DFT results

PbGe3Se4 (space group Pm) by r2SCAN+rVV10 => formation energy from the elements -0.3 eV per atom
Ca<sub>3</sub>Ag<sub>2</sub>(100) (space group P4/mbm), 12.0 Å thick film by PBEsol => γ<sub>surf</sub> 0.7 J/m²
FrNbF<sub>6</sub>(11-20) (space group R-3), 4.1 Å thick film by TM => calculated energy gap 5.7 eV
Mg<sub>2</sub>YPd (space group Cmcm) by AM05 => electronic density of states near the Fermi level (within about 0.4 eV) 0.577 states/eV per atom
L10 VRh by SG4 => mean atomic volume 13 A^3/atom [experiment: volume = 13.58 Å³/atom (diffraction)]
Hf<sub>2</sub>ZrTaS<sub>8</sub> (space group P2/m) by r2SCAN+D3(BJ) => lattice parameter along the a axis 6.187 Å, unit-cell edge length b 3.562 Å, c lattice constant 11.76 Å
La-123 (space group P4mm), bromine substituting for oxygen (site 3 of 4), 1 of 28 replaced by r2SCAN (remark: doubtful) => substitution energy 2.9 eV
Hf<sub>3</sub>NbN<sub>4</sub> (space group R-3m) by r2SCAN => mean atomic volume 11 A^3/atom
CaF2-type platinum dialuminide, cadmium substituting for platinum, 1 of 16 replaced by LDA => electronic density of states near the Fermi level (within about 0.4 eV) 0.364 states/eV per atom
GeSSe (space group Pmm2), two-dimensional crystal, 1L nanosheet by r2SCAN+rVV10 (remark: doubtful) => electron affinity χ 3.9 eV
In6P4SbAs (space group C222) by r2SCAN => mean interatomic distance between antimony and its 4 nearest neighbouring atoms 2.764 Å
MgCoZn<sub>12</sub> (space group C2/m), neutral cobalt-on-zinc antisite defect (site 2 of 4), supercell size: 28 atoms by HSE06 => electronic density of states near the Fermi level (within about 0.4 eV) 0.237 states/eV per atom
Hf<sub>2</sub>NbPd<sub>15</sub>Si<sub>3</sub> (space group Cmmm) by r2SCAN => formation energy from the elements -0.7 eV per atom
Cd8S5SeTe2 (space group Pmm2), Mn substituting for Cd (site 1 of 6), 1 in 16 by r2SCAN => total magnetic moment per cell 5 μ_B, maximum spin magnetic moment on a single atom 4.375 μ_B
Ni<sub>3</sub>PtCu<sub>12</sub> (space group Im-3m) by PET-OMat-S (machine-learned potential) => formation energy from the elements 0.0 eV per atom
In<sub>3</sub>Ga<sub>3</sub>STe<sub>5</sub> (space group Cm), two-dimensional crystal, 2 layers thick by rVV10 => cleaving energy 0.3 J/m²
Ti<sub>4</sub>CuGa<sub>5</sub>(110) (space group P4/m), 17.5 Å thick film by r2SCAN+SOC (remark: doubtful: it includes the strain energy of another functional's geometry) => γ<sub>surf</sub> 2.1 J/m²
Fe<sub>3</sub>Pt(100) (space group I4/mmm), 5.5 Å thick film by PBEsol => electronic density of states near the Fermi level (within about 0.2 eV) 1.087 states/eV per atom, spin polarisation in the vicinity of the Fermi level -59.88 %, maximum spin magnetic moment on a single atom 2.981 μ_B
BaHg2 (space group Imma), (110) surface, 6.5 Å film by PBEsol => work function Φ 2.9 eV
AuCu<sub>5</sub>Sn<sub>3</sub>Bi<sub>3</sub> (space group P3m1), neutral missing copper atom (site 4 of 5), supercell size: 36 atoms by HSE06 => electronic density of states near the Fermi level (within about 0.4 eV) 0.350 states/eV per atom
CaYPt4In2 (space group P-6m2), (11-20) surface, 11.3 Å film by r2SCAN => γ<sub>surf</sub> 1.2 J/m²
mercury selenide (space group Pnma), two-dimensional crystal, 2 layers thick by rVV10 => electron affinity χ 4.8 eV
KCl<sub>2</sub>(010) (space group C2/m), 8.6 Å thick film by r2SCAN => γ<sub>surf</sub> 0.3 J/m²
copper nitride (space group Pm-3m), titanium substituting for copper, 1 of 24 replaced by r2SCAN+rVV10 (remark: doubtful) => substitution energy -0.4 eV